First-principles data

1. ReBaO4 (I4_1/a): r2SCAN volumetric mass density 6.31 g/cm³, energy above the convex hull of competing phases 19 meV/atom, cohesive energy of the solid 5.84 eV per atom
2. TlAgI2 (I4/mcm): HSE06 V/N 35 Å³ per atom; vs lab value: volume = 33.30 Å³/atom (diffraction)
3. Be8K5Rb3O12 (Pm): r2SCAN+rVV10 heat of formation -2.3 eV per atom
4. CsAlCl4 (Pnma): r2SCAN volumetric mass density 2.55 g/cm³, energy above the convex hull of competing phases -75 meV/atom, cohesive energy of the solid 3.67 eV per atom
5. Mn5O8 (C2/m): r2SCAN+rVV10 V/N 10 Å³ per atom; vs lab value: volume = 10.42 Å³/atom (diffraction)
6. Sn2Bi2Se2S3 (P-3m1), orbitals: Bi S Se Sn: r2SCAN+rVV10 relative Se-p weight at the valence band edge of the isolated layer 12 %, Sn s contribution to the monolayer valence band maximum 21 %, relative Sn-p weight at the valence band edge of the isolated layer 8 %, Bi s contribution to the monolayer conduction band minimum 1 %, Bi p-projected share of the lowest unoccupied states of the isolated monolayer 33 %, S s contribution to the monolayer conduction band minimum 17 %
7. FeMn2Br3Cl3 (Pmn2_1): r2SCAN+U largest altermagnetic splitting between spin-up and spin-down bands 0.20 eV, mean altermagnetic band splitting 0.049 eV, energy gain of the most stable altermagnetic configuration over the lowest non-altermagnetic one 9.3 meV per magnetic atom
8. UPa3N6 (P2/m): PBE volumetric mass density 10.86 g/cm³, energy above the convex hull of competing phases 70 meV/atom, cohesive energy of the solid 7.44 eV per atom, total density of states (TDOS) at EF 0.51 per eV per atom
9. SnPSeS2 (Pc): r2SCAN+rVV10 net spin moment 0.0 μ_B/atom
10. MoBO3 (R-3c): r2SCAN+U heat of formation -2.4 eV per atom
11. CuSi2P3 (Cmc2_1): r2SCAN volumetric mass density 3.30 g/cm³, energy above the convex hull of competing phases 38 meV/atom, cohesive energy of the solid 4.14 eV per atom, total density of states (TDOS) at EF 0.11 per eV per atom
12. FeGe2AsO8 (Immm): r2SCAN+U volumetric mass density 5.82 g/cm³, energy above the convex hull of competing phases 48 meV/atom
13. InFeCs2F6 (Fm-3m): r2SCAN+U volumetric mass density 4.75 g/cm³, energy above the convex hull of competing phases 95 meV/atom
14. tetragonal lanthanum vanadate (I4_1/amd): r2SCAN volumetric mass density 4.62 g/cm³, cohesive energy of the solid 6.61 eV per atom
15. Zr2MnNaF11 (C2/m): r2SCAN+U volumetric mass density 3.53 g/cm³, energy above the convex hull of competing phases -5 meV/atom
16. CuAgB2S4 (I-4): r2SCANh V/N 15 Å³ per atom